When rhombohedral LuAu₃Al₇ [R-3c] (uniaxially strained by -1% along [11-20]) is calculated with r²SCAN, the D(E) averaged from about 0.4 eV below to about 0.4 eV above E_F is 0.176 states/eV per atom, the strain energy E_s is 0.761 meV/atom and the axial stress under uniaxial loading (tensile positive) is -1.450 GPa.

When Ir2PtNiSi4 [Pm] (-1.2% uniaxial strain along [100]) is calculated with PBE, the lattice parameter a is 5.354 Å, the lattice parameter b is 3.516 Å, the lattice constant c is 6.021 Å, the crystallographic density D_x is 11.00 g cm⁻³, the average nearest-neighbor distance is 2.393 Å and the minimum distance from Si to its nearest neighbors is 2.362 Å.

We ran r²SCAN on ReSeTe [P-6m2] and found that its magnetic moment per atom is 0.26 μ_B/atom.

We ran PBE on hexagonal calcium hydride bromide (CaHBr) [P6₃/mmc] (in the CaHI lattice) (remark: without LO-TO splitting) and found that its highest-frequency Γ mode without LO–TO splitting is 810 cm^-1.

We ran r²SCAN on Co2P [Fm-3m] and found that its volume per atom is 11.1 Å3/atom. In experiments on Co2P (Pnma), the volume is 10.92 Å³/atom (diffraction).

When rhombohedral ReSTe [R3m] is calculated with revTPSS (remark: doubtful: it includes the strain energy of another functional's geometry), the formation energy from the elements is 0.01 eV/atom.

We ran PBEsol on rhombohedral ZrTi₂Nb₂N₅ [R3m] (uniaxially strained by -2.4% along [0001]) and found that its computed E_gap is 0.00 eV.

We ran PET-OMat-S (machine-learned potential) on rhombohedral InGaNAs [R3m] and found that its C44 is 29.33 GPa, its ν_H is 0.283, its Vickers hardness H_V from an empirical formula is 6.105 GPa, its longitudinal wave speed c_L in a polycrystal is 4.811 km/s, its transverse elastic wave velocity in the polycrystal is 2.646 km/s and its Θ_D (elastic) is 325.3 K.

We ran GW (G0W0@LDA) on antifluorite rubidium selenide and found that its computed lowest direct bandgap is 3.411 eV.

We ran PBE on GeSi7 [P-4m2] and found that its Θ_D (elastic) is 570.9 K.

When monoclinic CoAu₂Ag [C2/m] (uniaxially strained by +1.6% along [100]) is calculated with PET-OMat-S (machine-learned potential), the volume per atom is 16.5 Å3/atom.

When a two-dimensional crystal of BiSbSeTe₂ is calculated with r2SCAN+D3(BJ) (remark: doubtful), the E_vac − E_CBM is 4.08 eV.